Calculated properties

r2SCAN+U predicts that VO2 [Pmn21] has a highest magnetic moment on any atom of 0.82 μ_B, a μ0M of 0.39 T and an energy by which FM order is favored over the best competing order of 3.7 meV per magnetic atom.
HSE gives cubic MgSn2F6 [Pa-3] a calculated band gap of 5.30 eV.
HSE predicts that monoclinic TlFeSe2 [C2/m] has a calculated smallest direct gap of 1.99 eV.
r²SCAN gives CsMoP2Te7 [C2] a highest magnetic moment on any atom of 2.03 μ_B, a μ0M of 0.00 T and an energy by which FM order is favored over the best competing order of -23 meV per magnetic atom.
r²SCAN predicts that rhombohedral NaNi2O4 [R-3m] has a net magnetic moment μ of 0.00 μB per atom.
r²SCAN predicts that KMn2N2 [I4/mmm] has a highest magnetic moment on any atom of 3.04 μ_B, a μ0M of 0.00 T, an abs((N_↑ − N_↓)/(N_↑ + N_↓)) at EF of 0.0 % and an energy by which FM order is favored over the best competing order of -282 meV per magnetic atom.
HSE predicts that monoclinic LiSbO3 [C2/m] has a net magnetic moment μ of 0.00 μB per atom.
r²SCAN predicts that cubic double perovskite Rb2KBiF6 has a net magnetic moment μ of 0.00 μB per atom.
r²SCAN predicts that RbCuMnSe2 [I-4m2] has an atomic volume of 24.0 Å3/atom.
HSE gives orthorhombic K2Hg3Se4 [Pbcn] a calculated band gap of 2.13 eV.
HSE predicts that NaSrP [P63/mmc] has an atomic volume of 25.2 Å3/atom.
GGA-PBE gives monoclinic Lu2TiO5 [C2/c] a formation enthalpy of -3.31 eV/atom.
r2SCAN+rVV10 predicts that hexagonal NaZnAs [P-6m2] has a net magnetic moment μ of 0.00 μB per atom.
r2SCAN linear response gives tetragonal Ba2TcO4 [I4/mmm] a magnon bandwidth from linear-response theory of 177 meV, a Curie-Weiss temperature from linear response of -834 K and a magnon velocity from linear response of 78.3 km/s.
r2SCAN+rVV10 gives BiGaO3 [R3c] a ρ of 9.09 g/cm3 and a cohesion energy of 4.55 eV/atom.
r2SCAN+U+rVV10 predicts that brucite-type Fe(OH)2 has a formation enthalpy of -1.25 eV/atom. In experiments on Fe(OH)2 (P-3m1), the formation enthalpy is -136 kcal/mol (298.15 K, precipitated).
r²SCAN gives tetragonal SmCd3 [I4/mmm] (remark: 4f moments left out) a net magnetic moment μ of 0.00 μB per atom.
r2SCAN+U predicts that tetragonal SrCrAcO4 [I4mm] has a net magnetic moment μ of 0.00 μB per atom.
r²SCAN predicts that hexagonal CsNiCl3 [P63/mmc] has a highest magnetic moment on any atom of 1.60 μ_B, a μ0M of 0.00 T and an energy by which FM order is favored over the best competing order of -3 meV per magnetic atom. Experimentally, CsNiCl3 (P63/mmc) has an ordered moment of 0.9 μB (for Ni, neutron diffraction).
r²SCAN gives rhombohedral Mn2TiTcO6 [R3] a net magnetic moment μ of 0.70 μB per atom.
PBE0 predicts that rhombohedral LuSiH4Cl3 [R-3] has an atomic volume of 25.2 Å3/atom.
GGA-PBE predicts that CaAu2O4 [I41/a] has a ρ of 8.77 g/cm3, an energy above the convex hull of competing phases of -198 meV atom⁻¹ and a cohesion energy of 4.02 eV/atom.
r2SCANh gives tetragonal Na3SbS4 a formation enthalpy of -0.96 eV/atom.
r²SCAN gives cubic TmAl2 [Fd-3m] a ρ of 6.35 g/cm3, an energy above the convex hull of competing phases of -91 meV atom⁻¹ and a total DOS at the Fermi energy of 0.60 per eV per atom. In the lab, TmAl2 (Fd-3m) shows a density of 6.286 g/cm³ (X-ray density).